Computed values

Formula; Symmetry; System; Functional; Remark; Result; lab value
CoO; R3m; -; HISS; -; largest on-site spin moment 2.582 Bohr magnetons; CoO (Fm-3m): ordered moment 3.8 μB (for Co, bulk)
V2Mn3O8; P-1; lattice fixed to that of Zn3V2O8; GGA-PBEsol; -; largest on-site spin moment 3.931 Bohr magnetons; unstrained V2Mn3O8 (Cmce): ordered moment 4 μB (for Mn, 3.04 K, neutron powder diffraction)
NaMoGa2F6; Fm-3m; -; r2SCAN+rVV10; -; largest on-site spin moment 1.934 Bohr magnetons; -
NbFeO4; Pnc2; lattice fixed to that of ScNbO4; Hartree-Fock; -; largest on-site spin moment 4.657 Bohr magnetons; -
SnNi4SiO8; F-43m; 4 GPa; DD-r2SCANH; -; largest on-site spin moment 1.709 Bohr magnetons; -
Bi2CuF8; C2/m; -; B1WC; -; largest on-site spin moment 0.812 Bohr magnetons; -
Sr2RuAlO6; Fm-3m; +0.5% biaxial strain in the (001) plane; r²SCAN; not the ground state; "largest on-site spin moment 1.708 Bohr magnetons; E_strain 0.613 meV atom⁻¹; average in-plane stress (tensile positive) 1.697 GPa"; -
MnNa3H6; R-3; (11-20)-plane biaxial strain: -1.2%; PBEsol+SOC; -; "largest on-site spin moment 2.091 Bohr magnetons; magnitude of the largest atomic orbital magnetic moment 0.042 Bohr magnetons"; -
FeGa2AsS3; Cm; -; r²SCAN; not the ground state; largest on-site spin moment 3.660 Bohr magnetons; -
CuF3; C2/m; (001)-plane biaxial strain: -2.4%, cell clamped out of plane; LDA+U; -; largest on-site spin moment 1.083 Bohr magnetons; -
RuLiF6; P312; (0001)-plane biaxial strain: +2.4%, cell clamped out of plane; r²SCAN; -; "largest on-site spin moment 1.835 Bohr magnetons; E_strain 2.946 meV atom⁻¹; average in-plane stress (tensile positive) 1.548 GPa"; -
RuScBa2O6; R-3m; lattice fixed to that of Ba2LaRuO6; rev-vdW-DF2+SOC; -; "largest on-site spin moment 1.838 Bohr magnetons; magnitude of the largest atomic orbital magnetic moment 0.034 Bohr magnetons"; unstrained RuScBa2O6 (Fm-3m): ordered moment 2.04 μB (for Ru, 3 K, neutron powder diffraction)
BiPtEr; F-43m; (001)-plane biaxial strain: +2%; r²SCAN; -; "largest on-site spin moment 2.832 Bohr magnetons; E_strain 9.478 meV atom⁻¹; average in-plane stress (tensile positive) 3.050 GPa"; -
CoCaS2O8; C2/m; -; B3LYP; -; largest on-site spin moment 2.695 Bohr magnetons; -
rhombohedral NiMnLa2O6; R-3; -; HSE; -; largest on-site spin moment 2.820 Bohr magnetons; NiMnLa2O6 (double perovskite): ordered moment 3 μB (ceramic, for Mn, neutron diffraction)
VSc3O4Br4; Fmm2; 3 GPa; rev-vdW-DF2+U; -; largest on-site spin moment 1.906 Bohr magnetons; -